crystal & space group & system & method & result & lab value \\
\hline
InCu$_{2}$Pd$_{3}$ & P$\bar{6}$m2, #187 & - & GGA-PBEsol & density of states within about 0.2 eV of the Fermi level 0.997 states/eV per atom; shear modulus (Hill average) 41.50 GPa; Young's modulus (Hill average) 113.8 GPa; elastic constant C11 195.1 GPa; elastic constant C12 128.2 GPa; elastic constant C13 110.9 GPa & - \\
ZnIrLa & P$\bar{6}$m2, #187 & under uniaxial strain of +0.8% in the [1$\bar{1}$00] direction & rev-vdW-DF2 & density of states within about 0.2 eV of the Fermi level 0.495 states/eV per atom; mean Fermi velocity 4.165 10⁵ m/s; energy relative to the unstrained cell 0.098 meV/atom; uniaxial stress, positive in tension 0.109 GPa & - \\
ZnBaGe & P6$_{3}$/mmc, #194 & +1.6% (0001) biaxial strain & rMGGAC & density of states within about 0.2 eV of the Fermi level 0.126 states/eV per atom & - \\
HfZrTiTeSe5 & P1 & on the lattice of HfZrTiTeS5 & BEEF-vdW & density of states within about 0.2 eV of the Fermi level 0.245 states/eV per atom & - \\
Zn$_{2}$C & P$\bar{3}$m1, #164 & - & r²SCAN & density of states within about 0.2 eV of the Fermi level 0.283 states/eV per atom; mean Fermi velocity 7.968 10⁵ m/s; Drude plasma energy (mean over directions) 6.505 eV; Drude plasma energy (in the basal plane) 6.563 eV; Drude plasma energy (along c) 6.389 eV; resistivity times mean free path, ρλ (mean over directions) 10.45 10⁻¹⁶ Ω m² & - \\
1T-niobium(IV) telluride & - & under uniaxial strain of +0.75% in the [11$\bar{2}$0] direction & HSE06+D3(BJ) & density of states within about 0.2 eV of the Fermi level 0.496 states/eV per atom; mean Fermi velocity 5.847 10⁵ m/s; energy relative to the unstrained cell 0.412 meV/atom; uniaxial stress, positive in tension 0.805 GPa & - \\
Mg2YPd3 & P4/mmm & - & OFR2 & density of states within about 0.2 eV of the Fermi level 0.469 states/eV per atom & - \\
LiAuCaGe$_{2}$ & I$\bar{4}$m2, #119 & - & r2SCAN+rVV10 & density of states within about 0.2 eV of the Fermi level 0.294 states/eV per atom & - \\
NbHf$_{3}$C$_{2}$N$_{2}$ & P4mm, #99 & - & GGA-PBEsol & density of states within about 0.2 eV of the Fermi level 0.279 states/eV per atom; shear modulus (Hill average) 178.0 GPa; Young's modulus (Hill average) 438.9 GPa; elastic constant C11 489.7 GPa; elastic constant C12 227.4 GPa; elastic constant C13 109.9 GPa & - \\
Ni$_{2}$Pt$_{2}$V & C2/m, #12 & - & optB88-vdW & density of states within about 0.2 eV of the Fermi level 1.386 states/eV per atom & - \\
GaCdSc$_{2}$ & Fm$\bar{3}$m, #225 & - & OFR2 & density of states within about 0.2 eV of the Fermi level 0.749 states/eV per atom; mean Fermi velocity 2.922 10⁵ m/s & - \\
Ca2AlC4 & I4/mmm & - & HSE & density of states within about 0.2 eV of the Fermi level 0.422 states/eV per atom & - \\
fcc metallic silver & - & under uniaxial strain of +1.6% in the [111] direction & AM05 & density of states within about 0.2 eV of the Fermi level 0.263 states/eV per atom; mean Fermi velocity 14.18 10⁵ m/s; Drude plasma energy (mean over directions) 9.172 eV; Drude plasma energy (in the basal plane) 9.193 eV; Drude plasma energy (along c) 9.132 eV; resistivity times mean free path, ρλ (mean over directions) 8.415 10⁻¹⁶ Ω m² & unstrained Ag (Fm-3m): plasma energy 9.2 eV (Drude fit with constant interband permittivity), plasma energy 9.1 eV (Drude, interband term separate), plasma energy 8.9 eV (Drude fit to optical data) \\
Al$_{5}$Ru & Pmmm, #47 & - & GGA-PBEsol & density of states within about 0.2 eV of the Fermi level 0.402 states/eV per atom; Drude plasma energy (mean over directions) 6.677 eV; resistivity times mean free path, ρλ (mean over directions) 9.711 10⁻¹⁶ Ω m² & - \\
InLa$_{2}$Ge & Amm2, #38 & - & GGA-PBEsol & density of states within about 0.2 eV of the Fermi level 1.028 states/eV per atom; mean Fermi velocity 2.240 10⁵ m/s; shear modulus (Hill average) 27.32 GPa; Young's modulus (Hill average) 70.84 GPa; Drude plasma energy (mean over directions) 2.635 eV; resistivity times mean free path, ρλ (mean over directions) 19.55 10⁻¹⁶ Ω m² & - \\
delafossite CoPdO$_{2}$ & - & +0.8% (10$\bar{1}$0) biaxial strain & r2SCAN+SOC & density of states within about 0.2 eV of the Fermi level 0.130 states/eV per atom; energy relative to the unstrained cell 1.940 meV/atom; mean in-plane stress, positive in tension 3.805 GPa & - \\